DFT results

rhombohedral HgZn4Se2Te3 (R3m), +2.4% uniaxial strain along [11-20], other dimensions held by Stillinger-Weber (force field) -> lowest optical phonon at the zone centre (negative if imaginary) 29.05 cm⁻¹
orthorhombic HfIr2Pt (Cmmm) by r²SCAN -> lattice constant a 5.632 Å, lattice constant b 5.634 Å, lattice constant c 3.908 Å, density 20.30 g/cm³, mean distance to the nearest neighbour 2.790 Å, mean distance from Hf to its 12 nearest neighbours 2.799 Å
tetragonal Cd2SeS (P-4m2), 2 + 2 superlattice by GGA-PBEsol -> volume 26.4 Å³ per atom
monoclinic SrHfV2O8 (C2/m), +1.5% uniaxial strain along [001], other dimensions held by r²SCAN -> mean distance to the nearest neighbour 1.802 Å, shortest distance from O to its first shell of neighbours 1.647 Å, longest distance from O to its first shell of neighbours 1.753 Å
tetragonal Sc3Al (I4/mmm), on the lattice of Sc3Ga by GGA-PBEsol -> mean distance to the nearest neighbour 2.977 Å, mean distance from the Al site to its 12 nearest neighbours 3.066 Å
monoclinic RbTl2TaO4 (Cm) by HSE -> volume 23.2 Å³ per atom
Ba2CaS3 (Immm) by HSE (remark: doubtful: it includes the strain energy of another functional's geometry) -> formation energy -2.24 eV per atom
HfMoP (P-62m) by GGA-PBEsol -> volume 15.3 Å³ per atom
monoclinic Sc4SeS5 (Pm) by optB88-vdW -> computed band gap 1.32 eV
Ba2Mg2Al (C2/m) by GGA-PBEsol -> density of states within about 0.4 eV of the Fermi level 0.797 states/eV per atom, highest zone-centre vibration of the computed cell 262.5 cm⁻¹
trigonal Ba3Sb2 (tribarium diantimonide) (P-3m1) by PET-OMat-S (machine-learned potential) -> shear modulus (Hill average) 11.03 GPa, Young's modulus (Hill average) 28.76 GPa, elastic constant C11 42.21 GPa, elastic constant C12 21.42 GPa, elastic constant C13 17.62 GPa, elastic constant C33 28.23 GPa
cubic Pt3Rh (Pm-3m), at 4 GPa by PET-OMAD-S (machine-learned potential) (remark: without LO-TO splitting) -> highest zone-center phonon 220 cm⁻¹
LiIrS2 (P3m1) by DSH -> computed band gap 2.66 eV
tetragonal LaIr2Al2 (I4/mmm) by HSE -> density of states within about 0.2 eV of the Fermi level 0.434 states/eV per atom
Zr2AgIn (Pmmm) by WC -> density of states within about 0.2 eV of the Fermi level 0.884 states/eV per atom, mean Fermi velocity 4.263 10⁵ m/s
Sr4Sb2O (I4mm) by GGA-PBEsol (remark: doubtful: two programs disagree under PBEsol) -> static dielectric constant 23.4
trigonal BeZn7S5Se3 (P3m1) by PET-OMat-S+D3(BJ) (machine-learned potential) -> volume 19.9 Å³ per atom
hexagonal NaAgTe (P6_3/mmc) by r²SCAN -> electron effective mass 0.09 electron masses
cubic Rb2NaCaF6 (Fm-3m), at 6 GPa by PET-MAD-S 1.6 (machine-learned potential) -> volume 15.3 Å³ per atom
monoclinic InGaAl4P2As4 (Cm) by GGA-PBEsol -> static dielectric constant 12.4
orthorhombic Pt4AgTi3Cu2 (Pmmm) by MS-PBEl (remark: doubtful: it includes the strain energy of another functional's geometry) -> formation energy -0.61 eV per atom
cubic Ru4Zn3NiP4 (P-43m) by GGA-PBEsol (remark: doubtful) -> density of states within about 0.4 eV of the Fermi level 0.533 states/eV per atom
tetragonal AgAl3As2Se2 (P-4m2) by SevenNet-l3i5 (machine-learned potential) -> bulk modulus 56 GPa
hexagonal NbRuAl (P-6m2) by WC -> volume 15.4 Å³ per atom
trigonal Ga5BN6 (P3m1) by r²SCAN -> density 5.846 g/cm³, mean distance to the nearest neighbour 1.846 Å, lattice constant a 3.098 Å, lattice constant c 15.16 Å, mean distance from the B site to its 4 nearest neighbours 1.771 Å
Ga3P2As (Imm2) by GGA-PBEsol -> bulk modulus 80 GPa
trigonal barium silicide, -0.75% biaxial strain in the (10-10) plane by GGA-PBEsol (remark: without LO-TO splitting) -> highest zone-center phonon 425 cm⁻¹; vs measured: BaSi2 (orthorhombic, Pnma): highest zone-centre phonon 486 cm⁻¹ (film, Raman microscopy)
D022 Pd3In, +0.75% uniaxial strain along [110] by r²SCAN -> density of states within about 0.2 eV of the Fermi level 0.360 states/eV per atom, mean Fermi velocity 7.279 10⁵ m/s, energy relative to the unstrained cell 0.271 meV/atom, uniaxial stress, positive in tension 0.752 GPa
trigonal NbW3CN3 (P3m1) by r2SCAN+D3(BJ)-ATM -> volume 10.4 Å³ per atom
tetragonal Cd3Au2Zn (P4/mmm) by r²SCAN -> formation energy -0.12 eV per atom
CsAgMgTe2 (I-4m2), +1.5% uniaxial strain along [100] by GGA-PBEsol -> energy relative to the unstrained cell 0.991 meV/atom, uniaxial stress, positive in tension 0.669 GPa
tetragonal MgC2 (magnesium dicarbide) (P4_2/mnm), -0.5% biaxial strain in the (001) plane by PET-OMat-S (machine-learned potential) -> energy relative to the unstrained cell 0.461 meV/atom, mean in-plane stress, positive in tension -1.154 GPa